Calculated properties

crystal; symmetry; case; functional; remark; result; measured
lithium zinc germanide Li2ZnGe; F-43m; on the r2SCAN structure; G₀W₀@r2SCAN, plus r2SCAN's shift by spin-orbit coupling; -; computed band gap 0.36 eV; -
gamma-germanium nitride; Fd-3m; on the r2SCAN structure; AFQMC, under hydrostatic pressure; in a supercell of 14 atoms, carried to the infinite crystal by the RPA; bulk modulus 255 GPa; bulk modulus = 296 GPa (γ)
Tm2ZnS4; Pnma; -; rVV10; -; volume 23.6 Å³/atom; volume = 23.21 Å³/atom (diffraction)
A15 V3Ir; -; -; revPBE; -; formation energy -0.50 eV/atom; -
scheelite-type strontium molybdate; -; -; B3LYP; -; "lattice constant a 5.472 Å; lattice constant c 12.189 Å"; a = 5.36, c = 11.94 Å (scheelite)
cubic silver molybdate; -; -; PBEsol; the highest of several; LO phonon at Γ 838 cm⁻¹; -
ε-tellurium tetraiodide; -; -; vdW-DF2; -; volume 47.7 Å³/atom; -
yttrium nickel borocarbide; I4/mmm; -; BEEF-vdW; -; volume 11.0 Å³/atom; -
thorium selenide Th2Se5; Pbcn; -; RPBE; -; volume 25.3 Å³/atom; volume = 24.07 Å³/atom (diffraction)
type-IX clathrate Ba6Ge25; -; -; r2SCAN+D4; -; lattice constant a 14.604 Å; a = 14.563 Å (298 K, XRD)
HoVO4; I41/amd; -; optB88-vdW; -; volume 13.3 Å³/atom; volume = 12.98 Å³/atom (diffraction)
cotunnite-type barium hydride; -; -; HSE06; -; "lattice constant a 6.812 Å; lattice constant b 4.147 Å; lattice constant c 7.836 Å"; a = 6.792, b = 4.168, c = 7.858 Å (diffraction, on the paper's own axes)
rock-salt yttrium nitride; Fm-3m; on the r2SCAN structure; G₀W₀@PBE; -; computed least direct gap 1.39 eV; smallest direct gap = 1.45 eV (powder, optical absorption edge)
AlB2-type chromium diboride; P6/mmm; -; HSE06+D3; -; "elastic constant C33 429 GPa; elastic constant C44 194 GPa; elastic constant C66 286 GPa"; C33 = 343.3 GPa (single crystal, 300 K, rectangular parallelepiped resonance), C44 = 143.1 GPa (single crystal, 300 K, rectangular parallelepiped resonance), C66 = 233.2 GPa (single crystal, 300 K, rectangular parallelepiped resonance)
Na; Im-3m; -; PBE0; -; volume 37.7 Å³/atom; volume = 37.71 Å³/atom (5 K, diffraction)
delafossite CuAlO2; R-3m; -; B3LYP; -; volume 10.2 Å³/atom; volume = 10.04 Å³/atom (diffraction)
dolomite calcium magnesium carbonate; -; -; LAK; -; "isotropic shear modulus 49.3 GPa; isotropic Young's modulus 128 GPa; isotropic Poisson's ratio 0.296; elastic constant C11 220 GPa; elastic constant C12 74.8 GPa; elastic constant C13 66.5 GPa"; shear modulus = 45 GPa (dolomite), Young's modulus = 116.6 GPa (dolomite), Poisson's ratio = 0.3 (dolomite), C11 = 204.1 GPa (Brillouin scattering), C12 = 71 GPa (dolomite), C13 = 57.4 GPa (dolomite)
Tl2CdSnSe4; I-42m; -; r2SCAN; -; "lattice constant a 8.161 Å; lattice constant c 6.933 Å"; a = 8.049, c = 6.857 Å (polycrystal, powder X-ray diffraction)
TlAsSe2; P2_1/c; -; r2SCAN+rVV10; -; "lattice constant a 6.258 Å; lattice constant b 23.682 Å; lattice constant c 12.416 Å; cell angle β 107.32 degrees"; -
pyrophanite (manganese titanate); R-3; -; PBE+D3; D3 may have made this false; highest phonon at Γ with LO-TO splitting 664 cm⁻¹; -
zinc-blende indium antimonide; -; on the r2SCAN+rVV10 structure; DD-r2SCANH; -; computed least direct gap 0.35 eV; band gap = 0.17 eV (zinc blende, 300 K, infrared absorption)
green phase BaSm2CuO5; -; -; PBEsol; -; volume 14.1 Å³/atom; volume = 14.42 Å³/atom (diffraction)
scheelite-type BaWO4; I41/a; -; r2SCANh; -; computed band gap 6.17 eV; -
half-Heusler GdPdBi; -; -; BLYP; -; lattice constant a 6.913 Å; a = 6.68 Å (single crystal, XRD on crystal facets)
cadmium silicon phosphide; I-42d; -; BLYP; -; "lattice constant a 5.817 Å; lattice constant c 10.770 Å"; a = 5.678, c = 10.431 Å (chalcopyrite, 298 K)
B4C; Cm; -; PET-OMat, Reuss's bound at 300 K, on a structure that the potential relaxed and DFT didn't; -; bulk modulus 220 GPa; B4C (R-3m): bulk modulus = 253.7 GPa (298 K)
Yb-Cd compound YbCd6; I23; -; BLYP; -; formation energy -0.17 eV/atom; -
PbO; P4/nmm; -; r2SCANh; -; volume 21.2 Å³/atom; volume = 19.83 Å³/atom (295 K, diffraction)
C14 TiCr2; -; -; PBE0; -; magnetic moment 0.07 μB/atom; -
phenacite-type lithium molybdate; -; -; optB86b-vdW; -; volume 13.6 Å³/atom; volume = 13.49 Å³/atom (150 K, diffraction)
KAg2PS4; I-42m; -; revTPSS; -; volume 22.6 Å³/atom; volume = 22.56 Å³/atom (diffraction)
scandium chromium oxide Sc3CrO6; R-3; -; PBE+D3; the highest of several in any direction; LO phonon at Γ 710 cm⁻¹; -